| Compound | Symmetry | System | Functional | Remark | Result |
|---|---|---|---|---|---|
| LiHgGaS3 | Cc | (310) surface | DFT (r2SCAN) | - | surface energy σ 0.5 J/m2 |
| monoclinic Ag5Hg2In5S12O48 | P2/m, monoclinic | - | hybrid DFT (HSE06) | - | net magnetic moment μ 0.0 μB per atom |
| Co3Sb4O6F6 | R3 | - | r2SCAN+U | - | net magnetic moment μ 0.0 μB per atom |
| hexagonal Zr2InLuN2 | P63/mmc, hexagonal | neutral N monovacancy | DFT (r2SCAN) | - | change in net magnetic moment per vacancy 0.00 μB |
| rhombohedral VAl2Te4 | R-3m, rhombohedral | - | r2SCAN+rVV10 | - | net magnetic moment μ 0.0 μB per atom |
| monoclinic Zn15Ni13Mn2O32H2 | Cm, monoclinic | - | r2SCAN+U | - | calculated band gap 0.9 eV |
| orthorhombic NiCo4MnMgYb2 | Imma, orthorhombic | (1 0 1) surface plane | RPBE | on (101), next to Co, Mg, Mn and Yb | DFT-RPBE N2 dissociation barrier starting from the gas-phase molecule 0.43 eV |
| CuAlSi2P4 | I-4 | - | hybrid DFT (HSE06) | - | calculated band gap 1.7 eV |
| rhombohedral MgPbO3 | R3c, rhombohedral | - | DFT (r2SCAN) | - | bulk elastic modulus 135 GPa |
| orthorhombic InZr | Cmcm, orthorhombic | - | DFT (r2SCAN) | - | V/N 23 Å^3/atom |
| tetragonal ZnLa2O2Te2 | P-4m2, tetragonal | - | HSEsol | - | net magnetic moment μ 0.0 μB per atom |
| Cs2Rb2PdTe2Cl2 | Pbam | (201) surface | r2SCAN+rVV10 | - | surface energy σ 0.4 J/m2 |
| monoclinic W2GaCuO8 | P2/c, monoclinic | - | hybrid DFT (HSE06) | - | formation enthalpy -1.8 eV/atom |
| hexagonal TaUC2 | P63/mmc, hexagonal | (10-11) surface plane | DFT (r2SCAN) | - | surface energy σ 2.3 J/m2 |
| monoclinic Ni4ScThLa2 | P21/m, monoclinic | - | DFT (r2SCAN) | - | bulk elastic modulus 60 GPa |
| rhombohedral Ga3Na3Te2O12 | R-3c, rhombohedral | - | hybrid DFT (HSE06) | - | calculated band gap 3.9 eV |
| hexagonal Nb3Na2O6 | P63/mcm, hexagonal | - | DFT (r2SCAN) | - | mass per unit volume 5.30 g/cm3; E_hull (compound itself excluded from the hull) 23 meV per atom; cohesive energy 6.05 eV/atom; electronic DOS g(EF) 0.18 per eV per atom |
| CaGeO3 perovskite | Pnma | ion: Mn2+, site: Ca | a hybrid's calculation of manganese's light (HSE06 ΔSCF on r2SCAN+U's structure, scaled to measurement) | - | luminescence energy of divalent manganese 2.14 eV |
| HgSn(BO3)2 | R-3 | - | r2SCAN+rVV10, averaged at 300 K | - | ⟨mh*⟩ 1.92 mₑ |
| tetragonal SnZnAs2 | P-4m2, tetragonal | - | r2SCAN+rVV10 | - | bulk elastic modulus 66 GPa |
| Au2InBi2 | P63/mmc | (11-22) surface | r2SCAN+rVV10 | - | surface energy σ 0.6 J/m2 |
| hexagonal Be31La2Si2 | P-6, hexagonal | - | DFT (r2SCAN) | - | shear modulus μ 91 GPa; Young's modulus E 210 GPa |
| tetragonal Pt2Rh2Ni | I4/mmm, tetragonal | (1 0 5) surface plane | DFT (r2SCAN) | - | E_vac − EF 5.2 eV |
| trigonal SrGe3SiO9 | P3, trigonal | - | hybrid DFT (HSE06) | - | calculated lowest direct bandgap 5.35 eV; mass per unit volume 4.56 g/cm3 |